Simulation summary

Crystal; Symmetry; Theory; Remark; Mean atomic volume [Å^3/atom]; measured
NaLiTaVO6; R3; PBE+U; -; 11.0; -
cuprite-type argentous oxide; -; DFT (PBEsol); -; 17.4; volume 17.98 Å³/atom (diffraction)
cubic potassium tetrahydroborate; F4̄3m, cubic; DFT-LDA; -; 10.7; KBH4 (P42/nmc): volume 12.01 Å³/atom (diffraction)
Ga₂AlInO₆; R3, rhombohedral; DFT (PBEsol); -; 10.1; -
α-quartz SiO2; P3121; AM05; -; 12.3; volume 12.56 Å³/atom (diffraction)
FeNiB₂; Pmn2₁, orthorhombic; DFT (PBEsol); -; 7.7; -
HfTiS4; P2/m; MACE-MPA-0+D3(BJ) (machine-learned potential); -; 20.2; -
cubic strontium fluoride; Fm3̄m, cubic; DFT-LDA; -; 15.2; volume 15.54 Å³/atom (diffraction)
stannous oxide (SnO); Pmn2₁, orthorhombic; PBE+D3(BJ); -; 18.7; SnO (P4/nmm): volume 18.13 Å³/atom (296 K, diffraction)
WMoS₂Se₂; Pm, monoclinic; PET-OMAD-S+D3(BJ) (machine-learned potential); -; 17.7; -
BiSbSe₂Te; R3m, rhombohedral; PBE+D3(BJ); -; 28.9; -
Ni₃Pd; Pmmn, orthorhombic; MEAM (force field); -; 12.1; -
CaMnZn₂; P4/nmm, tetragonal; MACE-MPA-0 (machine-learned potential); doubtful: it relaxed to a cell whose proportions differ from the given one's by over 8%; 21.0; -
InAlSb₂; P4̄m2, tetragonal; PET-MAD-S 1.6+D3(BJ) (machine-learned potential); -; 31.6; -
4H-elemental silver; P6₃/mmc, hexagonal; PET-OMat-S (machine-learned potential); -; 17.8; volume 18.04 Å³/atom (diffraction)
γ-silicon nitride; Fd3̄m, cubic; DFT (PBE); -; 8.4; Si3N4 (P63/m): volume 10.39 Å³/atom (200 K, diffraction)